{"formula": "SnMg2GeO6", "sg": "R3", "case": "+2% (11-20) biaxial strain", "xc": "GGA-PBE", "unit-cell parameter c [Å]": 14.08, "volumetric mass density [g/cc]": 5.085, "mean distance to the closest neighbouring atom [Å]": 1.983, "minimum first-shell coordination distance d_min of O [Å]": 1.896, "maximum first-shell O–neighbour separation r_max [Å]": 2.226, "ε_zz (z normal to the (11-20) plane) [%]": -1.382}
{"formula": "Sn2TiZrBa4O12", "sg": "I4/mmm", "case": "-1% (100) biaxial strain", "xc": "GGA-PBEsol", "unit-cell parameter c [Å]": 16.23, "volumetric mass density [g/cc]": 6.782, "mean distance to the closest neighbouring atom [Å]": 2.190, "minimum first-shell coordination distance d_min of Ti [Å]": 1.960, "maximum first-shell Ti–neighbour separation r_max [Å]": 1.993, "ε_zz (z normal to the (100) plane) [%]": 0.643}
{"formula": "TiZr2HfO8", "sg": "I-4", "case": "+1% (110) biaxial strain", "xc": "GGA-PBE", "unit-cell parameter c [Å]": 10.64, "volumetric mass density [g/cc]": 6.571, "mean distance to the closest neighbouring atom [Å]": 1.979, "minimum first-shell coordination distance d_min of Ti [Å]": 1.850, "maximum first-shell Ti–neighbour separation r_max [Å]": 1.878, "ε_zz (z normal to the (110) plane) [%]": -1.416}
{"formula": "NaBe2BO3F2", "sg": "R32", "xc": "GGA-PBE", "remark": "doubtful", "unit-cell parameter c [Å]": 17.70}
{"formula": "Fe6Co6PtNi", "sg": "P4mm", "case": "+1.5% uniaxial strain along [100]", "xc": "GGA-PBE", "unit-cell parameter c [Å]": 20.17, "volumetric mass density [g/cc]": 9.449, "mean distance to the closest neighbouring atom [Å]": 2.457, "minimum first-shell coordination distance d_min of Fe [Å]": 2.410, "maximum first-shell Fe–neighbour separation r_max [Å]": 2.493, "mean transverse normal strain [%]": -0.596}
{"formula": "NiAs-type CrSb", "sg": "P63/mmc", "xc": "GGA-PBEsol", "remark": "doubtful", "unit-cell parameter c [Å]": 5.783, "expt.": "a = 4.107, c = 5.468 Å (hexagonal)"}
{"formula": "Cu3Au5", "sg": "I4/mmm", "case": "-2.4% uniaxial strain along [110]", "xc": "GGA-PBEsol", "unit-cell parameter c [Å]": 7.743, "volumetric mass density [g/cc]": 16.26, "mean distance to the closest neighbouring atom [Å]": 2.740, "minimum first-shell coordination distance d_min of Cu [Å]": 2.740, "maximum first-shell Cu–neighbour separation r_max [Å]": 2.785, "mean transverse normal strain [%]": 1.089}
{"formula": "TaFeSr2O6", "sg": "P4/mmm", "case": "[100] axis strained uniaxially by +0.5%", "xc": "r²SCAN", "unit-cell parameter c [Å]": 8.088, "volumetric mass density [g/cc]": 6.621, "mean distance to the closest neighbouring atom [Å]": 2.109, "minimum first-shell coordination distance d_min of O [Å]": 1.955, "maximum first-shell O–neighbour separation r_max [Å]": 2.089, "mean transverse normal strain [%]": -0.120}
{"formula": "Ga5In5CoLa2", "sg": "I-4m2", "case": "-1% (100) biaxial strain", "xc": "GGA-PBE", "unit-cell parameter c [Å]": 29.72, "volumetric mass density [g/cc]": 6.835, "mean distance to the closest neighbouring atom [Å]": 2.762, "minimum first-shell coordination distance d_min of In [Å]": 2.770, "maximum first-shell In–neighbour separation r_max [Å]": 3.210, "ε_zz (z normal to the (100) plane) [%]": 0.849}
{"formula": "Al7As6Sb", "sg": "I-4m2", "xc": "GGA-PBEsol", "remark": "doubtful", "unit-cell parameter c [Å]": 40.17}
{"formula": "Zn2SeTe", "sg": "P3m1", "case": "-1% biaxial strain in the (10-10) plane", "xc": "GGA-PBE", "unit-cell parameter c [Å]": 6.846, "volumetric mass density [g/cc]": 5.339, "mean distance to the closest neighbouring atom [Å]": 2.523, "minimum first-shell coordination distance d_min of Te [Å]": 2.616, "maximum first-shell Te–neighbour separation r_max [Å]": 2.660, "ε_zz (z normal to the (10-10) plane) [%]": 0.772}
{"formula": "NiCoFe2", "sg": "P4/mmm", "xc": "GGA-PBE", "remark": "doubtful", "unit-cell parameter c [Å]": 5.453}
{"formula": "Ba2CaWO6", "sg": "I4/m", "case": "-1.2% biaxial strain in the (110) plane", "xc": "GGA-PBEsol", "unit-cell parameter c [Å]": 8.328, "volumetric mass density [g/cc]": 6.873, "mean distance to the closest neighbouring atom [Å]": 2.119, "minimum first-shell coordination distance d_min of O [Å]": 1.920, "maximum first-shell O–neighbour separation r_max [Å]": 1.937, "ε_zz (z normal to the (110) plane) [%]": 0.773, "expt.": "unstrained Ba2CaWO6 (I4/m): a = 5.936, c = 8.393 Å (powder X-ray diffraction)"}
{"formula": "AlInSb2", "sg": "P-4m2", "case": "[100] axis strained uniaxially by +1%", "xc": "GGA-PBEsol", "unit-cell parameter c [Å]": 6.300, "volumetric mass density [g/cc]": 5.003, "mean distance to the closest neighbouring atom [Å]": 2.719, "minimum first-shell coordination distance d_min of Al [Å]": 2.687, "maximum first-shell Al–neighbour separation r_max [Å]": 2.696, "mean transverse normal strain [%]": -0.278}
{"formula": "corundum-type indium sulfide", "case": "-1% (10-10) biaxial strain", "xc": "GGA-PBE", "unit-cell parameter c [Å]": 17.70, "volumetric mass density [g/cc]": 4.763, "mean distance to the closest neighbouring atom [Å]": 2.578, "minimum first-shell coordination distance d_min of S [Å]": 2.574, "maximum first-shell S–neighbour separation r_max [Å]": 2.746, "ε_zz (z normal to the (10-10) plane) [%]": 1.032, "expt.": "unstrained In2S3 (R-3c): a = 6.561, c = 17.57 Å (diffraction); unstrained In2S3 (β, I41/amd): density = 4.63 g/cm³ (300 K)"}
{"formula": "Li4WO4", "sg": "I4/m", "case": "-1.5% uniaxial strain along [100]", "xc": "GGA-PBEsol", "unit-cell parameter c [Å]": 3.246, "volumetric mass density [g/cc]": 4.939, "mean distance to the closest neighbouring atom [Å]": 1.904, "minimum first-shell coordination distance d_min of Li [Å]": 1.898, "maximum first-shell Li–neighbour separation r_max [Å]": 2.053}
{"formula": "Zn2AsF", "sg": "R3m", "case": "under 2 GPa", "xc": "GGA-PBE", "remark": "doubtful", "unit-cell parameter c [Å]": 13.11}
{"formula": "AgKTe", "sg": "P4/nmm", "case": "[100] axis strained uniaxially by +1.5%", "xc": "GGA-PBEsol", "unit-cell parameter c [Å]": 7.822, "volumetric mass density [g/cc]": 5.154, "mean distance to the closest neighbouring atom [Å]": 3.082, "minimum first-shell coordination distance d_min of Te [Å]": 2.879, "maximum first-shell Te–neighbour separation r_max [Å]": 2.905, "mean transverse normal strain [%]": -0.344}
{"formula": "TaVC2", "sg": "R-3m", "case": "+2% (10-10) biaxial strain", "xc": "GGA-PBE", "unit-cell parameter c [Å]": 15.19, "volumetric mass density [g/cc]": 10.12, "mean distance to the closest neighbouring atom [Å]": 2.154, "minimum first-shell coordination distance d_min of Ta [Å]": 2.206, "maximum first-shell Ta–neighbour separation r_max [Å]": 2.228, "ε_zz (z normal to the (10-10) plane) [%]": -1.107}
{"formula": "SrRuO3", "sg": "I4/mcm", "case": "-0.8% biaxial strain in the (100) plane", "xc": "GGA-PBE", "unit-cell parameter c [Å]": 7.968, "volumetric mass density [g/cc]": 6.394, "mean distance to the closest neighbouring atom [Å]": 2.106, "minimum first-shell coordination distance d_min of O [Å]": 1.992, "maximum first-shell O–neighbour separation r_max [Å]": 1.999, "ε_zz (z normal to the (100) plane) [%]": 0.751, "expt.": "unstrained SrRuO3 (orthorhombic, Pnma): density = 6.484 g/cm³"}
{"formula": "Ba2ZrTiO6", "sg": "P4/mmm", "case": "+1% biaxial strain in the (100) plane", "xc": "GGA-PBEsol", "unit-cell parameter c [Å]": 4.147, "volumetric mass density [g/cc]": 6.138, "mean distance to the closest neighbouring atom [Å]": 2.181, "minimum first-shell coordination distance d_min of Ba [Å]": 2.860, "maximum first-shell Ba–neighbour separation r_max [Å]": 2.911, "ε_zz (z normal to the (100) plane) [%]": -0.629}
{"formula": "Ti2CaBaO6", "sg": "I4mm", "xc": "GGA-PBE", "remark": "doubtful", "unit-cell parameter c [Å]": 8.820}
{"formula": "TiTaC2", "sg": "P4/mmm", "case": "[100] axis strained uniaxially by +1.6%", "xc": "GGA-PBEsol", "unit-cell parameter c [Å]": 4.350, "volumetric mass density [g/cc]": 9.924, "mean distance to the closest neighbouring atom [Å]": 2.175, "minimum first-shell coordination distance d_min of Ti [Å]": 2.175, "maximum first-shell Ti–neighbour separation r_max [Å]": 2.205, "mean transverse normal strain [%]": -0.347}
{"formula": "MoNbS3Se", "sg": "P3m1", "case": "+2.4% (10-10) biaxial strain", "xc": "rev-vdW-DF2", "unit-cell parameter c [Å]": 12.62, "volumetric mass density [g/cc]": 5.063, "mean distance to the closest neighbouring atom [Å]": 2.460, "minimum first-shell coordination distance d_min of Se [Å]": 2.537, "maximum first-shell Se–neighbour separation r_max [Å]": 2.559, "ε_zz (z normal to the (10-10) plane) [%]": -0.842}
{"formula": "AlCdTi4C2", "sg": "P-6m2", "case": "-0.8% (10-10) biaxial strain", "xc": "GGA-PBEsol", "unit-cell parameter c [Å]": 13.89, "volumetric mass density [g/cc]": 5.289, "mean distance to the closest neighbouring atom [Å]": 2.294, "minimum first-shell coordination distance d_min of Cd [Å]": 3.005, "maximum first-shell Cd–neighbour separation r_max [Å]": 3.053, "ε_zz (z normal to the (10-10) plane) [%]": 0.392}
{"formula": "Ni2CoSi6", "sg": "I4/mmm", "case": "[100] axis strained uniaxially by +1%", "xc": "GGA-PBE", "unit-cell parameter c [Å]": 16.10, "volumetric mass density [g/cc]": 4.828, "mean distance to the closest neighbouring atom [Å]": 2.327, "minimum first-shell coordination distance d_min of Si [Å]": 2.320, "maximum first-shell Si–neighbour separation r_max [Å]": 2.727, "mean transverse normal strain [%]": -0.288}
{"formula": "Zn3Ca2Ba2HgO8", "sg": "P4/mmm", "case": "[100] axis strained uniaxially by -0.8%", "xc": "GGA-PBEsol", "unit-cell parameter c [Å]": 15.33, "volumetric mass density [g/cc]": 6.114, "mean distance to the closest neighbouring atom [Å]": 2.131, "minimum first-shell coordination distance d_min of Hg [Å]": 2.001, "maximum first-shell Hg–neighbour separation r_max [Å]": 2.001, "mean transverse normal strain [%]": 0.290}
{"formula": "PtTi2Se2Te4", "sg": "P3m1", "case": "[11-20] axis strained uniaxially by -4.5%", "xc": "rev-vdW-DF2", "unit-cell parameter c [Å]": 18.58, "volumetric mass density [g/cc]": 7.079, "mean distance to the closest neighbouring atom [Å]": 2.645, "minimum first-shell coordination distance d_min of Se [Å]": 2.553, "maximum first-shell Se–neighbour separation r_max [Å]": 2.602, "mean transverse normal strain [%]": 2.065}
{"formula": "lead(II) oxide", "sg": "Pmn21", "xc": "rev-vdW-DF2", "remark": "doubtful", "unit-cell parameter c [Å]": 3.570}
{"formula": "CuW", "sg": "P4/nmm", "case": "+0.8% (100) biaxial strain", "xc": "GGA-PBEsol", "unit-cell parameter c [Å]": 5.539, "volumetric mass density [g/cc]": 14.71, "mean distance to the closest neighbouring atom [Å]": 2.572, "minimum first-shell coordination distance d_min of W [Å]": 2.626, "maximum first-shell W–neighbour separation r_max [Å]": 3.202, "ε_zz (z normal to the (100) plane) [%]": -0.898}
{"formula": "Sc2AgCuCl8", "sg": "P-4", "case": "+1.5% biaxial strain in the (110) plane", "xc": "GGA-PBEsol", "unit-cell parameter c [Å]": 10.75, "volumetric mass density [g/cc]": 2.697, "mean distance to the closest neighbouring atom [Å]": 2.331, "minimum first-shell coordination distance d_min of Sc [Å]": 2.340, "maximum first-shell Sc–neighbour separation r_max [Å]": 2.352, "ε_zz (z normal to the (110) plane) [%]": -1.505}
{"formula": "Al2GaInO6", "sg": "R3", "case": "-1.2% (10-10) biaxial strain", "xc": "GGA-PBEsol", "unit-cell parameter c [Å]": 13.40, "volumetric mass density [g/cc]": 5.752, "mean distance to the closest neighbouring atom [Å]": 1.901, "minimum first-shell coordination distance d_min of Ga [Å]": 1.914, "maximum first-shell Ga–neighbour separation r_max [Å]": 2.136, "ε_zz (z normal to the (10-10) plane) [%]": 0.917}